Calculated properties

* Ga2AsBi (space group I-42d): DFT (PBEsol) VRH shear modulus G 30.17 GPa, polycrystalline Young's modulus (Hill) 76.11 GPa, elastic constant C11 81.50 GPa, elastic constant C12 38.37 GPa, elastic constant C13 39.58 GPa, elastic constant C33 80.02 GPa
* V4NiPd intermetallic (space group P2/m): r2SCAN meta-GGA D_calc 7.902 g cm⁻³, average nearest-neighbor distance 2.560 Å, average distance from Pd to its 12 nearest neighbors 2.655 Å, average distance from Ni to its 12 nearest neighbors 2.655 Å
* Al2Se3 (aluminum selenide) (space group I41md): r2SCAN meta-GGA average high-frequency dielectric constant 4.628, mean long-wavelength refractive index 2.151, double refraction (ne − no) -0.046
* zinc-blende BP (space group F-43m), +3% shear strain between [110] and [001]: DFT (PBEsol) lowest zone-center optical phonon frequency (negative if imaginary) 794.1 cm⁻¹
* pyrite-type RuS2: DFT (PBEsol) (remark: without LO-TO splitting) highest phonon wavenumber at q = 0 (without LO–TO splitting) 438 cm⁻¹
* RbBrCl2 (space group R-3m): r2SCAN meta-GGA bulk modulus B0 14 GPa
* MgCa3O4 (space group P-43m): GAM average volume per atom 16.6 Å³/atom
* Na2CaHfTe4 (sodium calcium hafnium telluride) (space group P2/m): DFT (PBEsol) VRH shear modulus G 18.62 GPa, polycrystalline Young's modulus (Hill) 46.57 GPa, Voigt-Reuss-Hill Poisson ratio ν_VRH 0.251, polycrystalline longitudinal sound velocity 3.208 km/s, vt (polycrystal) 1.851 km/s
* Cd2GeO4 (space group C2/m), on the lattice of Cd2HfO4: r2SCAN meta-GGA (remark: doubtful) average high-frequency dielectric constant 5.600, mean long-wavelength refractive index 2.366
* Lu3AlO (space group Pm-3m): r2SCAN meta-GGA a-axis lattice constant 4.575 Å, D_calc 9.850 g cm⁻³, average nearest-neighbor distance 2.477 Å, average distance from Lu to its 2 nearest neighbors 2.287 Å
* rock-salt SrO, -1.6% biaxial strain parallel to (001): r2SCAN+D3(BJ)-ATM average volume per atom 16.6 Å³/atom; vs expt.: unstrained SrO (Fm-3m): volume 14.99 Å³/atom (diffraction)
* PtRuNi2Si2 (space group P4mm): HSE06 hybrid DFT (remark: without LO-TO splitting) highest phonon wavenumber at q = 0 (without LO–TO splitting) 437 cm⁻¹